Simulation summary

Na2TeO3 (P-3) by r2SCAN => ρ 4.090 g/cc, average nearest-neighbor distance 2.055 angstrom, unit-cell parameter a 5.753 angstrom, c 6.277 angstrom, mean interatomic distance between sodium and its 6 nearest neighbouring atoms 2.507 angstrom
Zn2SeTe (Pm), neutral Zn vacancy (site 1 of 6), 24-atom cell by LDA (remark: doubtful: the moment doesn't fit the electron count, so bands are partly filled on this k-mesh) => total magnetic moment per cell 0.651 Bohr magnetons, largest local spin magnetic moment μ$_{spin}$ 0.156 Bohr magnetons
GeSb$_{2}$Te$_{4}$, 2D slab by PBEsol (remark: doubtful) => electron affinity 4.18 eV
Y2Sc3GaN6 (P3m1), Sr substituting for Y (site 2 of 2), 1 in 8 by r2SCAN => calculated maximum gap around the Fermi energy 0.726 eV, calculated E$_{LUMO}$ − E$_{HOMO}$ 0.000 eV
(11-20)-oriented trigonal NaYOS surface (P3m1), t$_{film}$ = 8.5 Å by SevenNet-0+D3(BJ) (machine-learned potential) => specific surface energy 0.54 J/m2
(100)-oriented tetragonal TaAs surface (I4$_{1}$md), t$_{film}$ = 5.2 Å by PBE => specific surface energy 2.28 J/m2
(010)-oriented monoclinic TaBiBa$_{2}$O$_{6}$ surface, t$_{film}$ = 9.0 Å by PBEsol => E$_{vac}$ − E$_{VBM}$ 4.44 eV
rhombohedral Bi2Se3 (R-3m), P substituting for Se (3-fold site), 8.33% P by LDA => calculated maximum gap around the Fermi energy 0.251 eV, calculated E$_{LUMO}$ − E$_{HOMO}$ 0.000 eV; vs experiment: undoped Bi2Se3 (tetradymite, R-3m): band gap 0.27 eV (298 K)
monoclinic Si$_{6}$CSnGe$_{4}$ (Cm) by SevenNet-0 (machine-learned potential) => VRH shear modulus G 25.24 GPa, E$_{VRH}$ 67.59 GPa, frequency of the highest optical mode at Γ in the computed cell 614.5 cm^-1
MgZnO2 (Cmmm), (100) surface, 11.6 Å film by PBE => calculated bandgap 0.00 eV; vs experiment: MgZnO2 (alloy, P63mc): band gap 4.5 eV (film)
monoclinic FeKSe$_{2}$ (C2), neutral vacancy on the Se sublattice ($\mathrm{V_{Se}}$), 32 atoms per supercell by r2SCAN => mean radial shift ⟨Δr⟩ of the defect's first neighbours (negative if inward) 0.368 angstrom, maximum host-atom displacement Δr$_{max}$ 0.397 angstrom
monoclinic PdTiZr$_{2}$Si$_{4}$ (Pm), Ge substitutional on Si ($\mathrm{Ge_{Si}}$) (next to 2 Pd, 5 Si, 2 Ti and 3 Zr), Ge doping level: 25% by r2SCAN => N(E) within ~0.4 eV of E$_{F}$ 0.407 states/eV per atom
monoclinic Sb$_{2}$SeTe$_{2}$ (Pm), 2D slab, 1-layer by PBE+D3(BJ) (remark: doubtful) => electron affinity 4.41 eV
(100)-oriented orthorhombic TiSiO$_{4}$ surface (Cmmm), t$_{film}$ = 15.6 Å by PBE (remark: doubtful: it includes the strain energy of another functional's geometry) => specific surface energy 0.62 J/m2
(010)-oriented monoclinic BiCdS$_{2}$Br surface (C2/m), t$_{film}$ = 6.0 Å by LDA => electron affinity 4.94 eV
Zr4CN (Cmmm), (010) surface, 11.5 Å film by PBEsol => average nearest-neighbor distance 2.246 angstrom, z$_{max}$ − z$_{min}$ of the slab's atomic positions 10.55 angstrom, minimum nearest-neighbour distance 2.201 angstrom
monoclinic ReMo$_{3}$S$_{5}$Te$_{3}$ (Cm), 2D slab, 1-layer by PBEsol (remark: doubtful: it includes the strain energy of another functional's geometry) => formation energy per atom -0.53 eV atom⁻¹
cassiterite (SnO$_{2}$) by HSE06 => calculated bandgap 2.40 eV; vs experiment: band gap 3.5 eV (n-type electrode)
In2PN (P-4m2), Si substituting for P, 1 in 8 by PBE => unit-cell parameter a 3.871 angstrom, c 5.593 angstrom, doped-site bond distance d$_{avg}$, averaged over the 4 nearest neighbours 2.552 angstrom, volume change per atom 0.551 %
WTi3C4 (R-3m), Ta substituting for Ti (site 2 of 2), 1 in 12 by PET-OMAD-S (machine-learned potential) => substitutional energy 0.07 eV
monoclinic AlGa$_{2}$PAs$_{2}$ (Cm) by SevenNet-l3i5 (machine-learned potential) => Debye temperature from elastic constants 327.1 K
hexagonal ordered FeSe$_{0.5}$Te$_{0.5}$ (P-6m2) by PBE => magnetic moment per atom 0.85 Bohr magnetons per atom
(010)-oriented monoclinic MoTiZnO$_{6}$ surface (Cm), t$_{film}$ = 7.3 Å by PBE => E$_{vac}$ − E$_{VBM}$ 6.88 eV
trigonal Zn$_{2}$HgCdS$_{4}$ (P3m1), neutral vacancy on the Hg sublattice ($\mathrm{V_{Hg}}$), 32 atoms per supercell by PBEsol => mean radial shift ⟨Δr⟩ of the defect's first neighbours (negative if inward) -0.221 angstrom, maximum host-atom displacement Δr$_{max}$ 0.258 angstrom